How well do first-principles methods describe pyrite-type SnO2 (Pa-3)?

Bulk modulus
- lab: 307 GPa (powder, diamond-anvil X-ray diffraction)
- lab: 246 GPa (powder, multi-anvil X-ray diffraction)
- lab: 252 GPa (powder, multi-anvil X-ray diffraction)
- calculated, PET-OMat-S+D3(BJ) (machine-learned potential): 199.8 GPa
- calculated, PET-OMAD-S (machine-learned potential): 202.8 GPa
- calculated, DFT-r2SCAN: 229 GPa
- calculated, rigid-ion Morse (force field): 230 GPa
- calculated, PET-OMat-S (machine-learned potential): 187.9 GPa
- calculated, DFT (LDA): 214.1 GPa
- calculated, r2SCAN+rVV10: 235 GPa
- calculated, DFT-PBEsol: 211.6 GPa
- calculated, DFT-PBE: 189.8 GPa
- calculated, PET-MAD-S 1.6+D3(BJ) (machine-learned potential): 230.1 GPa